Calculated properties

- In$_{2}$CdS$_{4}$ (I-42m), strained +4.5% in shear between [001] and [100]: HSE06 hybrid DFT calculated minimum vertical band gap 2.308 eV [observed: unstrained In2CdS4 (Fd-3m): smallest direct gap = 2.5 eV (300 K, reflectivity)]
- SiC (P3m1), +3% uniaxial deformation along [11-20], cell otherwise fixed: HISS calculated minimum vertical band gap 4.391 eV, E$_{strained}$ − E$_{unstrained}$ 15.29 meV atom⁻¹, uniaxial stress σ (positive in tension) 15.69 GPa [observed: unstrained SiC (cubic, F-43m): smallest direct gap = 6.0 eV (300 K)]
- anatase TiO$_{2}$ (I4$_{1}$/amd), -2% biaxial strain parallel to (100): DFT (PBEsol) calculated minimum vertical band gap 2.428 eV [observed: unstrained TiO2 (anatase, I41/amd): smallest direct gap = 3.98 eV (experiment quoted from earlier work)]
- BaZn2O3 (Immm): HSE06 hybrid DFT calculated minimum vertical band gap 3.633 eV
- Bi$_{2}$Sr$_{2}$O$_{2}$S$_{3}$ (C2/m): DFT (PBEsol) calculated minimum vertical band gap 1.469 eV
- BeZn4S4Te (R3m): HSE06 hybrid DFT calculated minimum vertical band gap 1.156 eV
- AlAsSiSe (P3m1): HSE06+D3(BJ) calculated minimum vertical band gap 2.291 eV
- Pb$_{5}$SSe$_{2}$Te$_{2}$ (I4mm): r2SCAN+SOC calculated minimum vertical band gap 0.396 eV
- RuIn3 (P42/mnm), +1.6% uniaxial strain along [110]: DFT (PBEsol) calculated minimum vertical band gap 0.496 eV
- In2AlGaSe4 (P1), +1.6% biaxial strain in the (001) plane: optB88-vdW calculated minimum vertical band gap 0.876 eV
- stannite Cu2ZnSiTe4 (I-42m), at 6 GPa: optB88-vdW calculated minimum vertical band gap 0.337 eV [observed: Cu2ZnSiTe4 (stannite, I-42m) at ambient pressure: band gap = 1.47 eV (300 K, direct)]
- InGa4P3As2 (R3m), +1.5% uniaxial strain along [11-20]: HSE06 hybrid DFT calculated minimum vertical band gap 1.490 eV, E$_{strained}$ − E$_{unstrained}$ 1.887 meV atom⁻¹, uniaxial stress σ (positive in tension) 1.785 GPa
- Al2AsSb (R3m), -0.5% uniaxial strain along [11-20]: MGGAC calculated minimum vertical band gap 1.725 eV
- MoMgN$_{2}$ (P6$_{3}$/mmc), +3% biaxial strain parallel to (0001), zero out-of-plane strain: TASK calculated minimum vertical band gap 1.782 eV
- cubic TiS$_{2}$: HSE06 hybrid DFT calculated minimum vertical band gap 0.238 eV
- GaMgTlCl$_{6}$ (P312), lattice fixed to that of TlMgInCl$_{6}$: HSE06 hybrid DFT calculated minimum vertical band gap 4.636 eV